{"formula": "WIr", "sg": "P4/mmm", "case": "(110) surface, 5.8 Å film", "xc": "WC", "N(E) within ~0.2 eV of E_F [states/eV per atom]": 1.005}
{"formula": "yttrium tantalum platinum germanide Y2TaPt4Ge3", "sg": "C222, No. 21", "case": "point defect Au_Pt (site 3 of 3), 1 in every 12 substituted", "xc": "r2SCAN", "energy of substitution [eV]": 1.51}
{"formula": "antimony(III) selenide (Sb2Se3)", "case": "freestanding sheet", "xc": "r2SCAN+D4", "conduction-band effective mass [mₑ]": 0.14}
{"formula": "LaCu2P2", "sg": "I4/mmm", "case": "(100) surface, 3.9 Å film", "xc": "LDA", "calculated VBM–CBM gap [eV]": 0.00}
{"formula": "tantalum tetratelluride (TaTe4)", "sg": "C2/c, No. 15", "xc": "PBEsol", "a [Å]": 9.206, "lattice parameter b [Å]": 9.223, "lattice parameter c [Å]": 6.772}
{"formula": "hafnium niobium aluminum carbide HfNb6AlC4", "sg": "P-6m2, No. 187", "case": "neutral point defect V_Nb (site 3 of 3), supercell size: 48 atoms", "xc": "r2SCAN+rVV10", "N(E) within ~0.4 eV of E_F [states/eV per atom]": 0.458}
{"formula": "TaNi6Ga intermetallic", "sg": "P4/mmm, No. 123", "case": "neutral point defect V_Ta, supercell size: 32 atoms", "xc": "optPBE-vdW", "N(E) within ~0.4 eV of E_F [states/eV per atom]": 0.962, "spin polarization near the Fermi level [%]": -6.49, "net μ_spin per cell [Bohr magnetons]": 1.14, "highest spin moment of any atom [Bohr magnetons]": 0.070}
{"formula": "Ba2Li2HfS5", "sg": "C2/m", "xc": "PBE0", "calculated VBM–CBM gap [eV]": 2.61}
{"formula": "magnesium cadmium oxide Mg2CdO3", "sg": "Cc, No. 9", "case": "(0 1 0) face, slab thickness = 5.0 Å", "xc": "r2SCAN", "surface energy per unit area [J/m²]": 1.27}
{"formula": "Mg14MnGa intermetallic", "sg": "P-6m2, No. 187", "case": "neutral point defect V_Mg (next to 10 Mg and 2 Mn), supercell size: 48 atoms", "xc": "r2SCAN", "average nearest-neighbor outward relaxation at the defect site [Å]": -0.031, "largest host-atom relaxation distance [Å]": 0.085}
{"formula": "potassium ferrite (KFeO2)", "sg": "I-42d, No. 122", "expt.": "KFeO2 (Pbca): ordered moment 3.91 μB (for Fe, neutron powder diffraction)", "xc": "PBEsol+SOC", "highest spin moment of any atom [Bohr magnetons]": 3.448, "largest single-atom μ_orb (magnitude) [Bohr magnetons]": 0.019}
{"formula": "RbAgBr3", "sg": "I4/m", "xc": "r2SCAN", "N(E) within ~0.4 eV of E_F [states/eV per atom]": 0.238}
{"formula": "SrInSnH", "sg": "P3m1", "xc": "r2SCAN", "bulk modulus K [GPa]": 39}
{"formula": "Hg3S2Te(0 1 0) slab", "sg": "Cc, No. 9", "case": "slab thickness = 13.0 Å", "xc": "MS-PBEl", "remark": "doubtful: it includes the strain energy of another functional's geometry", "surface energy per unit area [J/m²]": 0.06}
{"formula": "ZrMoSeTe3", "sg": "P3m1, No. 156", "case": "point defect I_Te (site 3 of 3), 1 in every 12 substituted", "xc": "OFR2", "remark": "doubtful: it includes the strain energy of another functional's geometry", "energy of substitution [eV]": -0.64}
{"formula": "MgScGa intermetallic", "sg": "P-62m, No. 189", "case": "(10-10) face, slab thickness = 12.0 Å", "xc": "HSE06", "calculated VBM–CBM gap [eV]": 0.00}
{"formula": "lead zinc telluride PbZnTe2", "case": "neutral point defect V_Pb in a sheet, supercell size: 36 atoms", "xc": "r2SCAN", "electron affinity (EA) [eV]": 5.68}
{"formula": "tin nickel selenide SnNi2Se3", "sg": "P-3m1, No. 164", "xc": "r2SCAN-L", "calculated VBM–CBM gap [eV]": 0.00}
{"formula": "Mg3PtPd2 intermetallic", "sg": "P4/mmm, No. 123", "case": "(1 0 1) face, slab thickness = 11.5 Å", "xc": "MS-B86bl", "work function φ [eV]": 3.54}
{"formula": "magnesium aluminum selenide Mg2Al2Se5", "sg": "P-3m1, No. 164", "case": "point defect Zn_Al, 1 in every 8 substituted", "xc": "MS1", "remark": "doubtful: it includes the strain energy of another functional's geometry", "energy of substitution [eV]": 1.47}
{"formula": "calcium ruthenium iridium silicide Ca2RuIr3Si4", "sg": "P-4m2, No. 115", "case": "neutral point defect V_Ru, pure-element reservoirs, 40-atom supercell", "xc": "HSE06", "remark": "doubtful: it includes the strain energy of another functional's geometry", "energy of formation [eV]": 2.22}
{"formula": "MoP", "sg": "P3m1", "case": "Nb substituting for Mo, 1 in 18", "xc": "r2SCAN", "energy of substitution [eV]": -0.64}
{"formula": "yttrium hafnium nitride Y2HfN3", "sg": "I4/mmm, No. 139", "case": "neutral point defect V_Hf, supercell size: 30 atoms", "xc": "HSE06", "N(E) within ~0.4 eV of E_F [states/eV per atom]": 0.094}
{"formula": "scandium gallium aluminum nitride ScGa2AlN4", "sg": "P-4m2, No. 115", "case": "neutral point defect V_Ga, pure-element reservoirs, 32-atom supercell", "xc": "AM05", "remark": "doubtful: it includes the strain energy of another functional's geometry", "energy of formation [eV]": 6.45}
{"formula": "SnPt2O6", "case": "sheet", "xc": "GAM", "calculated widest band gap in the vicinity of the Fermi level [eV]": 1.798, "calculated ε(lowest unoccupied) − ε(highest occupied) [eV]": 1.798}
{"formula": "TiTaVNbO8", "sg": "Pmm2, No. 25", "xc": "PBEsol", "remark": "doubtful: the cell and its end members may not have kept one structure", "energy relative to the composition-weighted average of TiV2NbO8 and TiTa2NbO8 in their Pm forms [meV/atom]": -16.80}
{"formula": "Nb2Mo2S3Se5", "sg": "P3m1", "case": "Cr substituting for Nb (site 2 of 2), 1 in 6", "xc": "TM", "N(E) within ~0.4 eV of E_F [states/eV per atom]": 0.360, "spin polarization near the Fermi level [%]": -20.10, "net μ_spin per cell [Bohr magnetons]": 1.889, "highest spin moment of any atom [Bohr magnetons]": 2.033}
{"formula": "NiGa5", "sg": "I4/mcm", "case": "Cu substituting for Ni, 1 in 4", "xc": "HISS", "remark": "doubtful", "N(E) within ~0.4 eV of E_F [states/eV per atom]": 0.177}
{"formula": "FeCo3Ga2 intermetallic", "sg": "P4/mmm, No. 123", "case": "(1 1 0) face, slab thickness = 8.0 Å", "xc": "r2SCAN", "N(E) within ~0.2 eV of E_F [states/eV per atom]": 0.509, "spin polarization near the Fermi level [%]": -26.74, "highest spin moment of any atom [Bohr magnetons]": 3.064}
{"formula": "Ca2Pd2AsP", "sg": "Cm, No. 8", "xc": "PBEsol", "volume [Å^3/atom]": 20.1}
{"formula": "V5W4Cr intermetallic", "sg": "P4/mmm, No. 123", "case": "(1 1 0) face, slab thickness = 6.4 Å", "xc": "r2SCAN", "work function φ [eV]": 4.94}
{"formula": "zirconium chromium germanide ZrCrGe", "sg": "P31m, No. 157", "case": "neutral point defect Zr_Cr, supercell size: 27 atoms", "xc": "SOGGA", "N(E) within ~0.4 eV of E_F [states/eV per atom]": 0.690, "spin polarization near the Fermi level [%]": 6.46, "net μ_spin per cell [Bohr magnetons]": 13.46, "highest spin moment of any atom [Bohr magnetons]": 2.140}